Simulation summary

Cu₂Al₂SeS₃ (C2)
functional: HSE06
lattice thermal conductivity (LTC) along the highest-LTC direction, HSE06-BTE, 300 K: 5.81 W/(m·K)

CaSn₂O₃ (Pnma)
functional: r²SCAN's bands fitted to HSE06's (with spin-orbit coupling)
input bandgap (HSE06+SOC): 1.61 eV

DySbTe₃ (R3m)
functional: Boltzmann equation in r²SCAN+rVV10
r2SCAN BTE coherent share of κ_lat at 300 K: 2.78 %
anisotropy factor κ_lat(max)/κ_lat(min) at T = 300 K from the BTE with the r2SCAN meta-GGA: 3.10
smallest principal value of the lattice thermal conductivity tensor at 300 K from r²SCAN with van der Waals interactions: 0.952 W/(m·K)
r2SCAN+vdW average phonon linewidth-to-frequency ratio at 300 K: 1.5 %
lattice thermal conductivity (κxx + κyy + κzz)/3 at 300 K (r2SCAN, BTE): 2.29 W/(m·K)

Ti₂SnN (P6₃/mmc)
functional: r²SCAN
intermediate-to-maximum principal plasma frequency ratio: 1
flat-surface absorptance averaged over the solar spectrum: 42 %
light transmittance τv of a layer of thickness 10 nm under daylight illumination: 25 %
localised surface plasmon Q factor (−ε1/ε2) for 633 nm light: 0.00
reflectance (633 nm): 52 %
reflectance difference between polarizations at 633 nm: 2 points

CdInSbTe (Cc)
functional: r²SCAN+rVV10
density ρ: 5.68 g/cm^3
cohesive energy of the solid: 2.63 eV atom⁻¹

Mg6N3I2Br (P-3m1)
functional: r²SCAN, harmonic
r2SCAN-calculated lowest optical vibrational frequency at Γ (minus sign for imaginary modes): 33 cm⁻¹
highest q = 0 phonon frequency from the analytic part of the r2SCAN dynamical matrix: 528 cm⁻¹
DFT (r2SCAN) frequency of the lowest-lying period-doubling lattice mode (imaginary taken as negative): -59 cm⁻¹
phonon ω_min (r2SCAN, negative if imaginary, else 0): -59 cm⁻¹
max. phonon freq. (r2SCAN): 528 cm⁻¹

Mg₆MnS₈ (Fm3̄m)
functional: HSE06
highest Γ-point phonon frequency without LO–TO splitting (HSE06): 374 cm⁻¹
HSE06 IIR of the most intense line: 6214 km/mol per formula unit
total IR intensity per unit volume (HSE06): 26.57 km/mol per Å³
fraction of the total IR intensity in the strongest line (HSE06): 85 %
wavenumber of the most intense infrared band calculated with HSE06: 265 cm⁻¹

CrVO4-type iron vanadate
functional: r²SCAN
cell volume per atom: 11.8 Å³/atom
lab value: volume 11.86 Å³/atom (diffraction)

Ba2CaCoV2F14 (C2/c)
functional: r²SCAN+U
density ρ: 4.51 g/cm^3
decomposition energy ΔEd (compound minus competing phases): 0 meV per atom

NbFeGe (Ima2), no spin
functional: r²SCAN+rVV10
ΔEf: -0.20 eV atom⁻¹

TiVN₂ (R3̄m)
functional: r²SCAN
density ρ: 5.68 g/cm^3
decomposition energy ΔEd (compound minus competing phases): 27 meV per atom
cohesive energy of the solid: 6.36 eV atom⁻¹
total density of states (TDOS) at EF: 0.12 per eV per atom

ordered Bi₂Te₂.₅S₀.₅ (R3̄m)
functional: HSE06
calculated band gap: 0.70 eV

BaBi₂O₄ (C2/m)
functional: r²SCAN's bands fitted to HSE06's (with spin-orbit coupling)
input bandgap (HSE06+SOC): 3.78 eV

CaTi₂Rh₃ (P4/mmm)
functional: linear response in r²SCAN
r2SCAN electron-phonon coupling constant λ including any spin-orbit correction: 0.29

CdGa₂SnAs₄ (I4̄2m)
functional: r²SCAN+rVV10
rigidity modulus: 34 GPa
elastic modulus (E): 87 GPa

Rb₃CuTe₂ (R3̄c)
functional: HSE06 with spin-orbit coupling
DOS effective mass of electrons in the n region: 0.34 mₑ
calculated excess of the smallest direct bandgap over the fundamental bandgap: 0.04 eV